Calculated properties

Calculations on ScSeF [Pmmn] with G0W0+BSE yield a binding energy of the lowest direct exciton of 0.604 eV, an energy of the lowest bright exciton of 2.976 eV and a refractive index at 589 nm with excitons of 2.430.
Calculations on K₅AgO₂Se [P4/mmm] with HISS yield an elastic constant C13 of 17.17 GPa, an elastic constant C33 of 60.19 GPa, an elastic constant C44 of 8.16 GPa, a Poisson's ratio (Hill average) of 0.304, a longitudinal speed of sound in a polycrystal of 3.986 km/s and a transverse speed of sound in a polycrystal of 2.116 km/s.
With DFT-PBEsol, we obtain for PbGeAs₂ [I4̄2d] (constrained to the CdGeAs₂ lattice) a density of states within about 0.2 eV of the Fermi level of 0.472 states/eV per atom.
With DFT (LDA), we obtain for Ni3Cu [Pmmn] a density of states within about 0.2 eV of the Fermi level of 1.542 states/eV per atom, a spin polarisation near the Fermi level of -66.63 % and a largest spin moment on one atom of 0.470 μB.
With rev-vdW-DF2, we obtain for Sc₂Se [P3̄m1] a volume of 22.2 Å³/atom.
With DFT-r2SCAN, we obtain for Ni4Cu5Sn3 [P3m1] (+1% biaxial strain in the (11-20) plane) a lattice constant a of 4.244 Å, a lattice constant c of 10.44 Å, a density of 9.359 g/cm³, a mean distance to the nearest neighbour of 2.557 Å, a shortest distance from Cu to its first shell of neighbours of 2.538 Å and a longest distance from Cu to its first shell of neighbours of 3.000 Å.
Calculations on rock-salt TaC [Fm-3m] (+1.6% biaxial strain in the (001) plane) with DFT-PBEsol yield a volume of 11.3 Å³/atom. In the lab, unstrained TaC (Fm-3m) shows a volume of 11.04 Å³/atom (diffraction).
Calculations on Sr₃ZrTiRuO₉ [Amm2] with DFT-r2SCAN yield a volume of 12.8 Å³/atom.
With PET-OMat-S (machine-learned potential), we obtain for ordered ScNi₂Si₀.₅Ge₀.₅C [Amm2] a formation energy of -0.45 eV/atom.
Calculations on SrS3 [Aea2] (-2.4% biaxial strain in the (001) plane) with DFT (LDA) yield an electron effective mass of 0.60 m_e.
With DFT (LDA), we obtain for montroydite (mercuric oxide) [Pnma] (remark: doubtful) a hole mass (harmonic mean over directions) of 1.172 m_e.
With DFT-r2SCAN, we obtain for NbTa₅Mo₆ [Immm] (sheared by +1.8% between the [001] and [010] axes) a calculated band gap of 0.00 eV.
With PET-MAD-S 1.6 (machine-learned potential), we obtain for VS2 [P42/mnm] (+2.25% shear strain between [001] and [110]) an energy relative to the unstrained cell of 2.161 meV/atom and a shear stress of 1.752 GPa.
With DFT-r2SCAN, we obtain for MgY2Ag [Fm-3m] a formation energy of -0.18 eV/atom.
With DFT-r2SCAN, we obtain for ZrPd₈ [I4/mmm] (under an applied pressure of 4 GPa) a volume of 15.2 Å³/atom.
Calculations on Mo₄Al [I4/m] with DFT-r2SCAN yield an elastic constant C33 of 389.3 GPa, an elastic constant C44 of 124.4 GPa, a Poisson's ratio (Hill average) of 0.288, a longitudinal speed of sound in a polycrystal of 6.606 km/s, a transverse speed of sound in a polycrystal of 3.607 km/s and an elastic Debye temperature of 481.1 K.